Experimentally, WS2 (P63/mmc) has a formation enthalpy of -259.4 kJ/mol (C7, 298.15 K). With rev-vdW-DF2, we obtain for 2H-WS2 [P63/mmc] a formation energy from the elements of -0.89 eV atom⁻¹.

With HSE06, we obtain for hexagonal F3TlZn a calculated band gap Eg of 5.57 eV.

With r2SCAN+rVV10, we obtain for monoclinic Br2OY2 [C2/m] (remark: the magnetic order is undecided) a net spin moment of 0.21 Bohr magnetons per atom.

Calculations on tetragonal AgPt5Si [P4/mmm] (compare: mixture) with BEEF-vdW against the same mixture relaxed again yield an E(compound) − E(competing-phase mixture) in BEEF-vdW of 35 meV per atom.

Calculations on tetragonal Ga4Sb2SnTe [I-42m] with G0W0 from r2SCAN yield a calculated Eg (G0W0) of 0.73 eV.

Calculations on the (10-10) facet of trigonal AgF6LiSi [P-31c] with band alignment in G0W0 (on r2SCAN's bands) yield an ionization energy (G0W0) of 8.83 eV and an E_vac − E_CBM (G0W0, most stable face) of 1.13 eV.

Calculations on the (010) facet of monoclinic Co13Fe2 [C2/m] with r²SCAN yield an E_surf of 2.49 J m-2.

With r²SCAN, we obtain for orthorhombic Cu3La [Pnma] a formation energy from the elements of -0.14 eV atom⁻¹.

When Ba2MnMoO6 (Fm-3m) is measured, the volume is 13.62 Å³/atom (diffraction). Calculations on double perovskite Ba2MnMoO6 with r²SCAN yield an average volume per atom of 13.7 Å^3/atom.

With DD-RSH-CAM, we obtain for orthorhombic CaO4Sc2 [Pnma] a calculated band gap Eg of 6.65 eV.

With r²SCAN, we obtain for a neutral O vacancy defect (v_O) in o-HfO2 [Pca2_1] a net moment change per monovacancy (ΔM_vac) of 0.00 μ_B.

With r2SCAN+U, we obtain for La3FeO6 [Cmc21] a formation energy from the elements of -3.30 eV atom⁻¹.

Calculations on a neutral O vacancy defect (v_O) in monoclinic AgFeMo2O8 [P2/c] (oxygen chemical potential at its upper limit) with r2SCAN+rVV10 yield an E_form of 3.45 eV.

With HSE06, we obtain for hexagonal BaO4Si3 [P-62c] a calculated direct band gap of 2.47 eV and a calculated band gap with SOC of 2.20 eV.

With r²SCAN, we obtain for cubic BaO3Os [Pm-3m] a B0 of 196 GPa.

With r²SCAN, we obtain for orthorhombic GeTa [Pnma] an average volume per atom of 16.6 Å^3/atom.

With r2SCAN+rVV10, we obtain for orthorhombic Bi6Ca5Tl2 [Pbam] an average volume per atom of 31.7 Å^3/atom.

Calculations on Bi3O2S3 [I4/mmm] with r2SCAN+D4 yield a calculated direct band gap of 0.57 eV.

With r²SCAN, we obtain for triclinic Nb5Ta2Ti4 [P-1] a G of 32 GPa and an elastic modulus of 90 GPa.

Calculations on monoclinic K2O5Te2 [P2_1/c] with r²SCAN yield an activation energy for electron hopping of 0.37 eV.

With RPBE, we obtain for the (110) facet of cubic CuNb6Pt [Pm-3] (slab: large) a DFT-RPBE adsorption energy E_ads of C of 0.39 eV.

Calculations on La2Si3O9 [P63/m] with HSE06 yield a calculated band gap Eg of 6.26 eV.

Calculations on orthorhombic Ru6Sc5W [Cmmm] with r²SCAN yield a G of 85 GPa and an elastic modulus of 220 GPa.

With r²SCAN, we obtain for monoclinic MnO4Pr [P2_1/c] a crystal density of 5.38 g/cm3 and a formation energy with respect to competing phases of -49 meV per atom.